- IrSr<sub>2</sub>H<sub>5</sub> (space group I4mm), under uniaxial strain of +1.2% in the [001] direction: PBEsol+D3(BJ) (remark: without LO-TO splitting) highest zone-center phonon 1955 cm⁻¹
- ordered LaHf<sub>0.5</sub>Zr<sub>0.5</sub>Ge (space group Immm): HSE (remark: without LO-TO splitting) highest zone-center phonon 182 cm⁻¹
- Ca<sub>3</sub>AsBrCl<sub>2</sub> (space group P4/mmm): GGA-PBEsol (remark: doubtful) birefringence (extraordinary less ordinary index) -0.063
- MgZn4Se2Te3 (space group R3m), +2% uniaxial strain along [1-100]: r2SCAN+SOC calculated smallest direct gap 0.832 eV
- ordered Ba<sub>0.25</sub>Sr<sub>0.25</sub>Ca<sub>0.5</sub>N<sub>2</sub> (space group P2): TASK density of states within about 0.4 eV of the Fermi level 0.462 states/eV per atom
- TlMgKF<sub>4</sub> (space group I4mm): GGA-PBEsol volume 15.5 Å³ per atom
- Cs<sub>3</sub>O<sub>4</sub>F (space group I4/mmm), lattice parameters set to Rb<sub>3</sub>O<sub>4</sub>F values: GGA-PBEsol (remark: without LO-TO splitting) highest zone-center phonon 1203 cm⁻¹
- Cr<sub>4</sub>NbHf (space group F-43m), biaxial ε<sub>∥</sub> = -1.5%, (110) plane: r²SCAN (remark: without LO-TO splitting) highest zone-center phonon 400 cm⁻¹
- GaAuBaGe<sub>2</sub> (space group I-4m2): rev-vdW-DF2 density of states within about 0.2 eV of the Fermi level 0.269 states/eV per atom
- ordered InSe<sub>0.5</sub>S<sub>0.5</sub> (space group P3m1): LDA calculated band gap 0.38 eV
- Ca2Ni4B4ON (space group Cmmm): LDA density of states within about 0.4 eV of the Fermi level 0.395 states/eV per atom
- Ag2LiAsTe2Se2 (space group C2): PET-OMAD-S (machine-learned potential) transverse speed of sound in a polycrystal 1.169 km/s, elastic Debye temperature 131.4 K
- La2NiZnSi2 (space group Pmm2): HSE calculated band gap 0.00 eV
- NbTaBa<sub>2</sub>O<sub>7</sub> (space group Cm): r²SCAN electron effective mass 0.56 electron masses
- HgSO4 (space group Pmn21): HSE volume 13.2 Å³ per atom; vs measured: volume = 12.59 Å³/atom (diffraction)
- Mo2RhCo (space group Pmmm), +2.4% uniaxial strain along [001]: PET-MAD-S 1.6 (machine-learned potential) energy relative to the unstrained cell 7.413 meV/atom, uniaxial stress, positive in tension 7.145 GPa
- FeV<sub>2</sub>NbTi<sub>2</sub> (space group C2/m), biaxial ε<sub>∥</sub> = -3%, (100) plane: PET-OMat-S (machine-learned potential) volume 14.8 Å³ per atom
- ordered W<sub>1.5</sub>Mo<sub>1.5</sub>Sn<sub>0.5</sub>Ge<sub>0.5</sub> (space group R3): HISS calculated band gap 0.00 eV
- B<sub>5</sub>N<sub>2</sub>P<sub>2</sub>As (space group R3m): r²SCAN (remark: without LO-TO splitting) highest zone-center phonon 1111 cm⁻¹
- TaVRu2 (space group P4/mmm): r²SCAN lowest optical phonon at the zone centre (negative if imaginary) 108.1 cm⁻¹
- TaSc<sub>2</sub>LiO<sub>6</sub> (space group R3), biaxial ε<sub>∥</sub> = +2.25%, (0001) plane: WC calculated band gap 4.02 eV
- CrNb<sub>2</sub> (space group I4/mcm): r²SCAN density of states within about 0.2 eV of the Fermi level 1.162 states/eV per atom
- KBaSb (space group F-43m): r²SCAN mean electronic relative permittivity 5.526, long-wavelength refractive index (mean over directions) 2.351, birefringence (extraordinary less ordinary index) 0.000
- SnSb<sub>2</sub>Te<sub>4</sub> (space group R-3m), under uniaxial strain of -1% in the [1-100] direction: r2SCAN+rVV10 lowest optical phonon at the zone centre (negative if imaginary) 33.22 cm⁻¹